Computed values

Calculations on Pr<sub>2</sub>NiO<sub>4</sub> (space group I4/mmm) with r²SCAN+U yield a volume of 13.2 Å³/atom. Experimentally, Pr2NiO4 (Cmce) has a volume of 13.16 Å³/atom (diffraction).

With r²SCAN, we obtain for Ca5Ga2N4 (space group Cmce) a volume of 17.4 Å³/atom.

With r²SCAN+U, we obtain for La3Ni2O7 (space group Cmcm) a volume of 12.7 Å³/atom. In the lab, La3Ni2O7 (Cmcm) shows a volume of 12.56 Å³/atom (diffraction).

With r²SCAN, we obtain for YInV2O8 (space group I-4m2) a volume of 12.8 Å³/atom.

Calculations on Ba<sub>2</sub>ZnTeO<sub>6</sub> (space group Fm-3m) with r²SCAN yield a volume of 13.5 Å³/atom.

With r²SCAN+rVV10, we obtain for indium monosulfide (InS) (space group R3m) a volume of 23.2 Å³/atom. In experiments on InS (Pnnm), the volume is 23.29 Å³/atom (diffraction).

With r²SCAN, we obtain for Nb5Te4 (space group I4/m) a volume of 22.2 Å³/atom. Experiment gives it a volume of 21.63 Å³/atom (diffraction).

With r²SCAN+U, we obtain for TiVO4 (space group Pmn21) a volume of 11.3 Å³/atom.

Calculations on RbCaAs (space group P4/nmm) with r²SCAN+rVV10 yield a volume of 34.4 Å³/atom.

Calculations on TeSO4 (space group Cc) with r²SCAN yield a volume of 15.1 Å³/atom.

With r²SCAN, we obtain for barium molybdate (BaMoO<sub>4</sub>) (space group I4<sub>1</sub>/amd) a volume of 19.1 Å³/atom. As measured, BaMoO4 (I41/a) has a volume of 16.67 Å³/atom (298 K, diffraction).

Calculations on Ba2YNbO6 (space group Fm-3m) with r²SCAN yield a volume of 15.1 Å³/atom. In the lab, Ba2YNbO6 (Fm-3m) shows a volume of 14.99 Å³/atom (diffraction).

With r²SCAN, we obtain for CuGeSiP<sub>3</sub> (space group Cm) a volume of 18.5 Å³/atom.

With r²SCAN, we obtain for Mg<sub>3</sub>WN<sub>3</sub> (space group Cmcm) a volume of 11.5 Å³/atom.

With r²SCAN+rVV10, we obtain for RbInTe<sub>2</sub> (space group I4/mcm) a volume of 35.9 Å³/atom.

Calculations on Sr<sub>2</sub>Zn<sub>3</sub>As<sub>2</sub>O<sub>2</sub> (space group I4/mmm) with r²SCAN yield a volume of 17.6 Å³/atom.

Calculations on Cu<sub>2</sub>F<sub>5</sub> (space group C2/c) with r²SCAN yield a volume of 11.1 Å³/atom.

Calculations on YbZn<sub>2</sub>P<sub>2</sub> (space group P-3m1) with r²SCAN yield a volume of 18.4 Å³/atom. In the lab, it shows a volume of 19.02 Å³/atom (diffraction).

Calculations on BaLaCuTe<sub>2</sub>S (space group Cmcm) with r²SCAN+rVV10 yield a volume of 29.5 Å³/atom.

With r²SCAN, we obtain for LaY<sub>3</sub>O<sub>6</sub> (space group C2) a volume of 15.8 Å³/atom.

Calculations on Ba3ZnIr2O9 (space group P63/mmc) with r²SCAN yield a volume of 13.6 Å³/atom.

Calculations on dysprosium(III) sulfide (Dy<sub>2</sub>S<sub>3</sub>) (space group Pnma) with r²SCAN yield a volume of 21.4 Å³/atom. Measurements on it find a volume of 21.40 Å³/atom (diffraction).

With r²SCAN+U, we obtain for Sm2Co(SO4)2(TeO3)2 (space group P-1) a volume of 14.1 Å³/atom.

Calculations on rubidium cobalt trichloride (RbCoCl<sub>3</sub>) (space group P6<sub>3</sub>/mmc) with r²SCAN+U+rVV10 yield a volume of 24.7 Å³/atom.

Calculations on ordered FeSe<sub>0.5</sub>S<sub>1.5</sub> (space group Pm) with r²SCAN yield a volume of 14.2 Å³/atom.

Calculations on Ca2MgMoO6 (space group P21/c) with r²SCAN yield a volume of 11.5 Å³/atom.

With r²SCAN+U, we obtain for CaCrF4 (space group I4/mcm) a volume of 13.0 Å³/atom.

With r²SCAN+rVV10, we obtain for SbTeSe (space group C2/m) a volume of 30.5 Å³/atom.

With r²SCAN, we obtain for AgMnCrS<sub>4</sub> (space group Imma) a volume of 18.6 Å³/atom.

Calculations on Ag<sub>2</sub>CuVTe<sub>4</sub> (space group P-42m) with r²SCAN+rVV10 yield a volume of 29.1 Å³/atom.

With r²SCAN+rVV10, we obtain for YO(NO3) (space group Pcca) a volume of 11.4 Å³/atom.

With r²SCAN+rVV10, we obtain for Nb<sub>2</sub>PdS<sub>6</sub> (space group C2/m) a volume of 19.5 Å³/atom.